{"formula": "CdF₂H₆N₂", "sg": "C2/m", "xc": "r2SCAN+D4", "volume per atom [A^3/atom]": 8.8}
{"formula": "BaCsHf₆N₉", "sg": "P1", "xc": "r²SCAN", "volume per atom [A^3/atom]": 15.3}
{"formula": "ZnFeCr4O8", "sg": "F-43m", "xc": "r²SCAN", "volume per atom [A^3/atom]": 10.3}
{"formula": "CaCu(PO4)(OH)", "sg": "P212121", "xc": "r²SCAN", "volume per atom [A^3/atom]": 10.4}
{"formula": "Mg4MnGe3O12", "sg": "R-3", "xc": "r2SCAN+U", "volume per atom [A^3/atom]": 9.7}
{"formula": "CeHf₂Mn₂O₈", "sg": "C2/m", "xc": "HSE06", "volume per atom [A^3/atom]": 13.4}
{"formula": "AlB₄Co₄", "sg": "Immm", "xc": "r²SCAN", "volume per atom [A^3/atom]": 8.4}
{"formula": "Bi₅O₅Sc₉", "sg": "C2/m", "xc": "r2SCAN+rVV10", "volume per atom [A^3/atom]": 19.4}
{"formula": "WP", "sg": "I41md", "xc": "r²SCAN", "volume per atom [A^3/atom]": 14.5, "experimental value": "WP (Pnma): volume = 14.39 Å³/atom (diffraction)"}
{"formula": "Mg₅Pd₆Si", "sg": "Cmmm", "xc": "r²SCAN", "volume per atom [A^3/atom]": 15.3}
{"formula": "BiInO₃", "sg": "I4/m", "xc": "r²SCAN", "volume per atom [A^3/atom]": 17.3, "experimental value": "BiInO3 (Pna21): volume = 13.99 Å³/atom (diffraction)"}
{"formula": "Al₆S₁₃Zn₄", "sg": "I4̄3m", "xc": "r²SCAN", "volume per atom [A^3/atom]": 23.0}
{"formula": "KNiPtGe2", "sg": "F222", "xc": "r²SCAN", "volume per atom [A^3/atom]": 21.6}
{"formula": "Be₈CaN₆", "sg": "R3̄", "xc": "r²SCAN", "volume per atom [A^3/atom]": 8.5}
{"formula": "LiBaMgAlSiN4", "sg": "I-4", "xc": "r²SCAN", "volume per atom [A^3/atom]": 12.1}
{"formula": "Zr2N2Te", "sg": "Immm", "xc": "r²SCAN", "volume per atom [A^3/atom]": 19.7}